First-principles data

| formula | symmetry | system | theory | remark | result | expt. |
|---|---|---|---|---|---|---|
| AlSb | F-43m | - | optB88-vdW | - | direction-averaged hole mass mh (harmonic mean) 0.164 m₀ | hole mass 0.4 m_e (mean value) |
| MgO | Fm-3m | +1.5% shear strain between [001] and [110] | GGA-PBEsol | - | direction-averaged hole mass mh (harmonic mean) 0.896 m₀; Hill shear modulus 124.8 GPa; E_VRH 296.1 GPa; energy relative to the unstrained structure 0.944 meV/atom; shear stress σs 2.163 GPa | unstrained MgO (cubic, Fm-3m): Young's modulus 320 GPa; unstrained MgO (rock salt, Fm-3m): shear modulus 130 GPa (293 K) |
| tetragonal YGaN2 | P-4m2, tetragonal | +1.5% isotropic strain within the (110) plane | GGA-PBEsol | - | direction-averaged hole mass mh (harmonic mean) 1.376 m₀; Hill shear modulus 32.04 GPa; E_VRH 88.98 GPa; energy relative to the unstrained structure 2.097 meV/atom; average in-plane stress (σxx + σyy)/2 (tensile > 0) 1.522 GPa | - |
| LaYO3 | P3m1 | - | GGA-PBE | - | direction-averaged hole mass mh (harmonic mean) 1.122 m₀ | - |
| zinc-blende AlP | - | -0.5% isotropic strain within the (001) plane | r²SCAN | - | direction-averaged hole mass mh (harmonic mean) 0.367 m₀; energy relative to the unstrained structure 0.458 meV/atom; average in-plane stress (σxx + σyy)/2 (tensile > 0) -0.709 GPa | - |
| rhombohedral MgGeO2 | R-3m, rhombohedral | - | GGA-PBEsol | - | direction-averaged hole mass mh (harmonic mean) 0.496 m₀; Hill shear modulus 63.19 GPa; E_VRH 164.3 GPa; stiffness matrix element C11 213.2 GPa; stiffness matrix element C12 78.25 GPa | - |
| rhombohedral GaAlP2 | R3m, rhombohedral | - | GGA-PBEsol | - | direction-averaged hole mass mh (harmonic mean) 0.261 m₀; Hill shear modulus 49.11 GPa; E_VRH 123.7 GPa; stiffness matrix element C11 160.3 GPa; stiffness matrix element C12 53.18 GPa | - |
| GaScAl2N4 | R-3m | - | GGA-PBEsol | - | direction-averaged hole mass mh (harmonic mean) 0.703 m₀; Hill shear modulus 168.8 GPa; E_VRH 409.6 GPa; stiffness matrix element C11 499.6 GPa; stiffness matrix element C12 126.0 GPa | - |
| ferroelectric LiNbO3 | R3c | at 4 GPa | LAK | - | direction-averaged hole mass mh (harmonic mean) 1.791 m₀ | - |
| cubic SrF2 | Fm-3m, cubic | using the HgF2 cell parameters | PBEsol+D3(BJ) | doubtful | direction-averaged hole mass mh (harmonic mean) 2.872 m₀ | - |
| rhombohedral MgCaO2 | R-3m, rhombohedral | - | DFT-LDA | - | direction-averaged hole mass mh (harmonic mean) 0.890 m₀ | - |
| zinc-blende GaP | - | -0.5% isotropic strain within the (001) plane | DFT-LDA | - | direction-averaged hole mass mh (harmonic mean) 0.200 m₀; energy relative to the unstrained structure 0.453 meV/atom; average in-plane stress (σxx + σyy)/2 (tensile > 0) -0.744 GPa | unstrained GaP (sphalerite, F-43m): hole mass 0.67 m_e |
| CuAu-ordered GaAlN2 | - | +2.4% isotropic strain within the (001) plane | GGA-PBE | doubtful | direction-averaged hole mass mh (harmonic mean) 0.547 m₀ | - |
| CsCl-type CsBr | Pm-3m | at 8 GPa | PBEsol+D3 | - | direction-averaged hole mass mh (harmonic mean) 0.685 m₀ | - |
| B1 PbSe | - | under biaxial strain of +2.25% in the (001) plane, other dimensions fixed | GGA-PBE | - | direction-averaged hole mass mh (harmonic mean) 0.134 m₀; energy relative to the unstrained structure 11.21 meV/atom; average in-plane stress (σxx + σyy)/2 (tensile > 0) 2.476 GPa | unstrained PbSe (halite, Fm-3m): hole mass 0.34 m_e |
| cubic Na2O | Fm-3m, cubic | at 5 GPa | WC | doubtful | direction-averaged hole mass mh (harmonic mean) 4.777 m₀ | - |
| tetragonal rutile SnO2 | - | - | GGA-PBEsol | - | direction-averaged hole mass mh (harmonic mean) 1.397 m₀; Hill shear modulus 88.29 GPa; E_VRH 229.7 GPa; stiffness matrix element C11 230.6 GPa; stiffness matrix element C12 163.0 GPa | shear modulus 101.8 GPa (single crystal, average of measured elastic constants), Young's modulus 236 GPa (298 K), C11 261.7 GPa (single crystal), C12 177.2 GPa (single crystal) |
| rhombohedral GeSiC2 | R3m, rhombohedral | - | GGA-PBEsol | doubtful: the gap is so narrow that the bands may be inverted | direction-averaged hole mass mh (harmonic mean) 0.392 m₀ | - |
| rock-salt SrSe | Fm-3m, cubic | - | AM05 | - | direction-averaged hole mass mh (harmonic mean) 0.417 m₀ | - |
| cubic CaF2 | - | at 10 GPa | GLLB-SC | - | direction-averaged hole mass mh (harmonic mean) 2.255 m₀ | - |
| Li2MoO4 | Fd-3m | - | GGA-PBEsol | doubtful | direction-averaged hole mass mh (harmonic mean) 1.864 m₀ | - |
| cubic BAs | F-43m, cubic | at 10 GPa | GLLB-SC | - | direction-averaged hole mass mh (harmonic mean) 0.233 m₀ | - |
| trigonal ScInGaN3 | P3m1, trigonal | - | GGA-PBEsol | - | direction-averaged hole mass mh (harmonic mean) 0.647 m₀; Hill shear modulus 106.3 GPa; E_VRH 271.7 GPa; stiffness matrix element C11 377.5 GPa; stiffness matrix element C12 139.2 GPa | - |
| rhombohedral NaN3 | - | under uniaxial strain of +2% in the [11-20] direction | GGA-PBEsol | doubtful: the cells may differ in a second way, such as a distortion that only some of them made, so their differences needn't come from the stated change | direction-averaged hole mass mh (harmonic mean) 2.479 m₀; energy relative to the unstrained structure 0.185 meV/atom; σ_uniaxial (tensile > 0) 0.310 GPa | - |
| trigonal BaMg2Sb2 | P-3m1, trigonal | at 1.5 GPa | GGA-PBEsol | - | direction-averaged hole mass mh (harmonic mean) 0.227 m₀ | - |
| rhombohedral ZnCO3 | R-3c, rhombohedral | using the CdCO3 cell parameters | GGA-PBE | - | direction-averaged hole mass mh (harmonic mean) 2.319 m₀ | - |
| trigonal HgZn2S3 | P3m1, trigonal | - | WC | - | direction-averaged hole mass mh (harmonic mean) 0.270 m₀ | - |
| GaF3 | R-3c | - | GLLB-SC | doubtful | direction-averaged hole mass mh (harmonic mean) 5.492 m₀ | - |
| tetragonal AlBN2 | P-4m2, tetragonal | - | DFT-LDA | doubtful | direction-averaged hole mass mh (harmonic mean) 0.924 m₀ | - |
| antifluorite Rb2Se | - | at 1 GPa | PBEsol+D3+SOC | - | direction-averaged hole mass mh (harmonic mean) 2.262 m₀ | - |
| cubic KTaO3 | Pm-3m, cubic | under biaxial strain of -3.6% in the (001) plane, other dimensions fixed | r²SCAN | doubtful | direction-averaged hole mass mh (harmonic mean) 1.392 m₀ | - |
| tetragonal MgHgS2 | P-4m2, tetragonal | -1% isotropic strain within the (001) plane | PBE+D3 | - | direction-averaged hole mass mh (harmonic mean) 0.390 m₀; energy relative to the unstrained structure 0.566 meV/atom; average in-plane stress (σxx + σyy)/2 (tensile > 0) -0.377 GPa | - |